First-principles data

At the DFT (PBEsol) level, matlockite-type BaFCl (P4/nmm) shows a mh* (harmonic average over directions) of 1.445 m0.
At the WC level, beta-Sn (I41/amd) shows a softest optical mode frequency at q = 0 (negative if unstable) of 47.96 cm-1.
When NiAl (Pm-3m) at ambient pressure is measured, the bulk modulus is 166 GPa. According to PET-OMAD-S (machine-learned potential), B2 NiAl (Pm-3m) (at 5 GPa) has a bulk modulus B of 178 GPa.
According to DFT (r2SCAN), SrMg2Si2 (P-3m1) has a cell volume per atom of 26.1 Å³/atom.
At the DFT (PBE) level, HfVCSi (P4/mmm) shows a density of states within about 0.2 eV of the Fermi energy of 0.696 states/eV per atom and a ⟨vF⟩ of 2.939 10⁵ m/s.
According to DFT (r2SCAN), Ta2PtAl5 (P4/mmm) has a density of states within about 0.2 eV of the Fermi energy of 0.761 states/eV per atom.
According to PET-OMAD-S (machine-learned potential), ordered Cd0.5Hg0.5Se (R3m) has a cell volume per atom of 28.5 Å³/atom.
Measurements on ReO3 (Pm-3m) find a volume of 13.02 Å³/atom (diffraction). At the DFT (PBE) level, cubic rhenium trioxide shows a cell volume per atom of 13.3 Å³/atom.